DFT results

Compound; Space group; Theory; Remark; Result; observed
YMoB4; Pbam; r2SCAN meta-GGA; -; "phonon cutoff frequency 879 cm⁻¹; average phonon frequency 477 cm⁻¹; first-moment Debye temperature 916 K; largest frequency gap in the phonon band structure 58 cm⁻¹; energy of zero-point lattice vibrations 88.8 meV atom⁻¹; heat capacity per unit mass at constant volume and 298 K 0.425 kJ/(kg K)"; -
perovskite YTiO3; Pnma; r2SCAN+U; -; "phonon cutoff frequency 678 cm⁻¹; highest LO phonon frequency at Γ 678 cm⁻¹; average phonon frequency 339 cm⁻¹; first-moment Debye temperature 649 K; largest frequency gap in the phonon band structure 54 cm⁻¹; energy of zero-point lattice vibrations 63.0 meV atom⁻¹"; -
K3GdBr6; C2; r2SCAN+rVV10; -; "phonon cutoff frequency 186 cm⁻¹; highest LO phonon frequency at Γ 186 cm⁻¹"; -
Ga(SO4)F; C2/c; r2SCAN meta-GGA; -; "phonon cutoff frequency 1270 cm⁻¹; highest LO phonon frequency at Γ 1270 cm⁻¹; average phonon frequency 489 cm⁻¹; first-moment Debye temperature 938 K; largest frequency gap in the phonon band structure 391 cm⁻¹; energy of zero-point lattice vibrations 90.9 meV atom⁻¹"; -
FeAu2F8; P21/c; r2SCAN+U; "has imaginary modes; may be too low, without LO-TO splitting"; phonon cutoff frequency 566 cm⁻¹; -
C4H8CuF2N2O2; P21/c; r2SCAN+rVV10; -; "phonon cutoff frequency 3357 cm⁻¹; highest LO phonon frequency at Γ 3357 cm⁻¹; average phonon frequency 1045 cm⁻¹; first-moment Debye temperature 2005 K; largest frequency gap in the phonon band structure 1396 cm⁻¹; energy of zero-point lattice vibrations 194.3 meV atom⁻¹"; -
BaBe2N2; I4/mcm; r2SCAN meta-GGA; -; "phonon cutoff frequency 1049 cm⁻¹; highest LO phonon frequency at Γ 1036 cm⁻¹; average phonon frequency 485 cm⁻¹; first-moment Debye temperature 930 K; largest frequency gap in the phonon band structure 21 cm⁻¹; energy of zero-point lattice vibrations 90.1 meV atom⁻¹"; -
AgInSeS; I212121; r2SCAN+rVV10; -; "phonon cutoff frequency 331 cm⁻¹; highest LO phonon frequency at Γ 331 cm⁻¹; average phonon frequency 148 cm⁻¹; first-moment Debye temperature 283 K; largest frequency gap in the phonon band structure 38 cm⁻¹; energy of zero-point lattice vibrations 27.5 meV atom⁻¹"; -
Mg2GaCr3S8; R-3m; r2SCAN meta-GGA; -; "phonon cutoff frequency 419 cm⁻¹; highest LO phonon frequency at Γ 406 cm⁻¹; average phonon frequency 249 cm⁻¹; first-moment Debye temperature 478 K; largest frequency gap in the phonon band structure 14 cm⁻¹; energy of zero-point lattice vibrations 46.3 meV atom⁻¹"; -
Ca5GeSe6; C2/m; r2SCAN+rVV10; -; "phonon cutoff frequency 265 cm⁻¹; highest LO phonon frequency at Γ 265 cm⁻¹; average phonon frequency 145 cm⁻¹; first-moment Debye temperature 278 K; largest frequency gap in the phonon band structure 0 cm⁻¹; energy of zero-point lattice vibrations 26.9 meV atom⁻¹"; -
ScAlCO; R-3m; r2SCAN meta-GGA; -; "phonon cutoff frequency 786 cm⁻¹; highest LO phonon frequency at Γ 785 cm⁻¹; average phonon frequency 420 cm⁻¹; first-moment Debye temperature 806 K; largest frequency gap in the phonon band structure 0 cm⁻¹; energy of zero-point lattice vibrations 78.1 meV atom⁻¹"; -
SrHf2F11; Ibam; r2SCAN meta-GGA; "has imaginary modes; may be too low, without LO-TO splitting"; phonon cutoff frequency 612 cm⁻¹; -
LaMgB3O7; Cmme; r2SCAN meta-GGA; -; "phonon cutoff frequency 1358 cm⁻¹; highest LO phonon frequency at Γ 1357 cm⁻¹; average phonon frequency 573 cm⁻¹; first-moment Debye temperature 1100 K; largest frequency gap in the phonon band structure 0 cm⁻¹; energy of zero-point lattice vibrations 106.6 meV atom⁻¹"; -
YSiTe3; P-31m; r2SCAN+rVV10; -; "phonon cutoff frequency 507 cm⁻¹; average phonon frequency 152 cm⁻¹; first-moment Debye temperature 292 K; largest frequency gap in the phonon band structure 140 cm⁻¹; energy of zero-point lattice vibrations 28.3 meV atom⁻¹; heat capacity per unit mass at constant volume and 298 K 0.234 kJ/(kg K)"; -
morinite (NaCa2Al2(PO4)2(OH)F4·2H2O); -; r2SCAN meta-GGA; -; "phonon cutoff frequency 3490 cm⁻¹; highest LO phonon frequency at Γ 3490 cm⁻¹; average phonon frequency 673 cm⁻¹; first-moment Debye temperature 1290 K; largest frequency gap in the phonon band structure 1187 cm⁻¹; energy of zero-point lattice vibrations 125.1 meV atom⁻¹"; -
CoNi4; R-3m; r2SCAN meta-GGA; -; "phonon cutoff frequency 299 cm⁻¹; average phonon frequency 207 cm⁻¹; first-moment Debye temperature 397 K; largest frequency gap in the phonon band structure 0 cm⁻¹; energy of zero-point lattice vibrations 38.5 meV atom⁻¹; heat capacity per unit mass at constant volume and 298 K 0.389 kJ/(kg K)"; -
Bi4GeTe7; P-3m1; r2SCAN+rVV10; -; "phonon cutoff frequency 153 cm⁻¹; highest LO phonon frequency at Γ 153 cm⁻¹; average phonon frequency 83 cm⁻¹; first-moment Debye temperature 160 K; largest frequency gap in the phonon band structure 0 cm⁻¹; energy of zero-point lattice vibrations 15.5 meV atom⁻¹"; Debye temperature 135.7 K (polycrystal, calorimetric, low-temperature heat capacity)
Na2UTe2O10; C2/m; r2SCAN meta-GGA; -; "phonon cutoff frequency 910 cm⁻¹; highest LO phonon frequency at Γ 896 cm⁻¹; average phonon frequency 356 cm⁻¹; first-moment Debye temperature 683 K; largest frequency gap in the phonon band structure 9 cm⁻¹; energy of zero-point lattice vibrations 66.2 meV atom⁻¹"; -
Ca4MnO5; I4/m; r2SCAN+U; -; "phonon cutoff frequency 558 cm⁻¹; average phonon frequency 287 cm⁻¹; first-moment Debye temperature 551 K; largest frequency gap in the phonon band structure 0 cm⁻¹; energy of zero-point lattice vibrations 53.4 meV atom⁻¹; heat capacity per unit mass at constant volume and 298 K 0.711 kJ/(kg K)"; -
FeCrTeO6; P42nm; r2SCAN+U; -; "phonon cutoff frequency 778 cm⁻¹; average phonon frequency 412 cm⁻¹; first-moment Debye temperature 791 K; largest frequency gap in the phonon band structure 41 cm⁻¹; energy of zero-point lattice vibrations 76.7 meV atom⁻¹; heat capacity per unit mass at constant volume and 298 K 0.484 kJ/(kg K)"; -
tetradymite-type Bi2Te2Se; R-3m; r2SCAN+rVV10; -; "phonon cutoff frequency 160 cm⁻¹; highest LO phonon frequency at Γ 158 cm⁻¹; average phonon frequency 89 cm⁻¹; first-moment Debye temperature 171 K; largest frequency gap in the phonon band structure 0 cm⁻¹; energy of zero-point lattice vibrations 16.6 meV atom⁻¹"; -
CsTi2Cl7; P2/c; r2SCAN+U+rVV10; -; "phonon cutoff frequency 421 cm⁻¹; highest LO phonon frequency at Γ 420 cm⁻¹; average phonon frequency 175 cm⁻¹; first-moment Debye temperature 337 K; largest frequency gap in the phonon band structure 22 cm⁻¹; energy of zero-point lattice vibrations 32.6 meV atom⁻¹"; -
AgSiBO4; I-4; r2SCAN meta-GGA; -; "phonon cutoff frequency 1138 cm⁻¹; highest LO phonon frequency at Γ 1138 cm⁻¹; average phonon frequency 522 cm⁻¹; first-moment Debye temperature 1001 K; largest frequency gap in the phonon band structure 141 cm⁻¹; energy of zero-point lattice vibrations 97.1 meV atom⁻¹"; -
monoclinic MnSb2S4; C2/m; r2SCAN+rVV10; -; "phonon cutoff frequency 336 cm⁻¹; highest LO phonon frequency at Γ 336 cm⁻¹; average phonon frequency 172 cm⁻¹; first-moment Debye temperature 330 K; largest frequency gap in the phonon band structure 0 cm⁻¹; energy of zero-point lattice vibrations 32.0 meV atom⁻¹"; -